CaCu2In (Pmma) was studied in HSE06, where its average DOS within approximately ±0.4 eV of the Fermi level equals 0.327 states/eV per atom. Cu₂AgNi₃O₆ (C2/m) was studied in PBEsol, where its mean bond length at the Cu site for 4-fold coordination equals 2.085 Å and its mean bond length at the Ag site for 4-fold coordination equals 2.216 Å. Within HSE06+D3, stibnite Sb₂S₃ is found to have a lattice parameter along the a axis of 11.55 Å, a length of lattice vector b of 3.811 Å, a c-axis length of 11.19 Å, a ρ of 4.581 g/cm3, a mean nearest-neighbor separation of 2.485 Å and a shortest Sb nearest-neighbour distance of 2.447 Å. Experiment gives Sb2S3 (Pnma) a = 11.284, b = 3.822, c = 11.203 Å (diffraction, on the paper's own axes) and a density of 4.562 g/cm³. Within Stillinger-Weber (force field), ordered CdS₀.₂₅Se₀.₇₅ (Pm) ((001) plane strained biaxially by -1.6%) is found to have a minimum optical phonon frequency ω_min at the Γ point (imaginary modes negative) of 76.55 cm⁻¹. BaMg₃O₄ (Cmmm) was studied in HSE06, where its ρ equals 4.633 g/cm3, its mean nearest-neighbor separation equals 2.219 Å, its lattice parameter along the a axis equals 6.598 Å, its length of lattice vector b equals 9.261 Å, its c-axis length equals 3.218 Å and its mean distance d_avg of the 6 nearest atoms from the Mg site equals 2.254 Å. Within HSE03, MgMoSe₄ (C2/c) ((010) plane strained biaxially by +3%) is found to have a theoretical band gap of 0.4 eV. Within SevenNet-l3i5 (machine-learned potential), YAu2Zn3 (P6/mmm) is found to have a B0 of 98 GPa. LaNiPdAs₂ (I4̄m2) ((110) plane strained biaxially by +1%) was studied in PBEsol, where its minimum optical phonon frequency ω_min at the Γ point (imaginary modes negative) equals -32.33 cm⁻¹. Within r²SCAN+rVV10, Mn6N (P-31m) (remark: doubtful: a missing or small moment may come from starting with too little spin, or none) is found to have a heat of formation of 0.2 eV per atom. Within r2SCAN, ordered Mg₀.₅Hg₀.₅S₀.₇₅Se₀.₂₅ (R3m) ((112̄0) plane strained biaxially by -2%) is found to have a minimum optical phonon frequency ω_min at the Γ point (imaginary modes negative) of 18.62 cm⁻¹. Within MS1, RuPdNi₂Ge₂ (P4mm) is found to have a volume per atom of 13 A^3/atom. ordered Cd₀.₂₅Zn₀.₇₅Se₀.₅Te₀.₅ (Pm) ((010) plane strained biaxially by -2.4%) was studied in HSE06, where its theoretical smallest direct gap equals 1.520 eV, its strain-induced change in total energy equals 9.573 meV per atom and its average in-plane normal stress (+ tensile, − compressive) equals -2.341 GPa. Within PET-OMat-S (machine-learned potential), ordered Cs₂CaMg₀.₅Zn₀.₅As₂ (I4̄2m) is found to have a heat of formation of -0.7 eV per atom. Within PBEsol, Pb3SeTe2 (Immm) is found to have a volume per atom of 32 A^3/atom. Within LDA, Ta₆BSi₂ (P6̄2m) (remark: doubtful: it includes the strain energy of another functional's geometry) is found to have a heat of formation of -0.5 eV per atom. HgSnSe (P3m1) was studied in r2SCAN, where its elastic tensor component C33 equals 20.25 GPa, its elastic tensor component C44 equals 9.12 GPa, its ν_VRH equals 0.344, its longitudinal sound velocity vl (polycrystalline) equals 2.139 km/s, its transverse sound velocity vt of the polycrystalline aggregate equals 1.043 km/s and its Debye temperature from elastic constants equals 113.4 K.